First-principles data

| Formula | Space group | Theory | Theoretical E_g [eV] | lab value |
|---|---|---|---|---|
| Ca3Cu2Zn2As4 | P-3m1 | HSE06 | 0.7 | - |
| PbSc₃(BO₃)₄ | R32 | HSE06 | 0.2 | - |
| YBi2IrO8 | Cmmm | HSE06 | 0.3 | - |
| La-Zn-Al compound LaZn₂Al₃ | P6/mmm | r2SCAN | 0.0 | - |
| Rb₂Cd₂Po₂S | C2/m | HSE06 | 1.7 | - |
| half-Heusler TaCoSn | - | HSE06 | 1.5 | - |
| Li-Ba-Bi compound LiBaBi | P6₃/mmc | HSE06 | 1.1 | - |
| Sc₅Ga₂Si (scandium gallium silicide) | I4/mcm | r2SCAN | 0.0 | - |
| Sr-Ag-Zn compound Sr₃Ag₃Zn | C2/m | r2SCAN | 0.0 | - |
| NaCoAsO4 | R-3 | r2SCAN+U | 2.8 | - |
| Li₃Cd₂Cl₇ (lithium cadmium chloride) | Cmc2₁ | r2SCAN | 3.9 | - |
| Cu₂InRuO₆ (copper indium ruthenium oxide) | P-1 | r2SCAN | 0.4 | - |
| SbSe₂ | Cmcm | HSE06 | 0.0 | - |
| HgGaAlTe4 | I-4 | HSE06 | 1.9 | - |
| Ag-Au-Zn compound Ag₂Au₂Zn₅ | C2/m | r2SCAN | 0.0 | - |
| AcNiTcO₆ (actinium nickel technetium oxide) | P312 | HSE06 | 1.3 | - |
| ordered Cs₁.₅Na₀.₅ZnH₄ | P-3m1 | HSE06 | 4.8 | - |
| LaMgCuP2 | P3m1 | HSE06 | 1.0 | - |
| Y2SiI2 | R-3m | HSE06 | 0.5 | - |
| C₁₄H₁₀N₄O₃ | P-1 | HSE06 | 2.2 | - |
| Pt-Zn compound PtZn₅ | C2/m | r2SCAN | 0.0 | - |
| AgInTe2 | Pna21 | HSE06 | 1.1 | AgInTe2 (I-42d): band gap 0.95 eV (300 K, thermal gap) |
| Ba₂MnPtO₆ (barium manganese platinum oxide) | P-3m1 | HSE06 | 3.5 | - |
| Ag₂CuVTe₄ (silver copper vanadium telluride) | P-42m | GW (G0W0@r2SCAN) | 1.1 | - |
| LaY2ScSe6 | R3 | HSE06 | 2.7 | - |
| C18H28Br2O2 | P-1 | r2SCAN+rVV10 | 3.5 | - |
| CeRu₂Ge₂ (cerium ruthenium germanide) | I4/mmm | HSE06 | 0.0 | band gap 0 eV (a metal, no gap) |
| C7H8CuN4S2 | P-1 | r2SCAN+rVV10 | 1.1 | - |
| murdochite-type Ni₆MnO₈ | - | GW (G0W0@r2SCAN) | 2.8 | - |
| C₈H₁₆N₆S₂ | C2/c | HSE06 | 2.7 | - |
| In₂Mo₂O₇(SeO₃)₂·H₂O | C2/c | HSE06 | 4.5 | - |
| NaZnPOS₃ | P1 | HSE06 | 4.4 | - |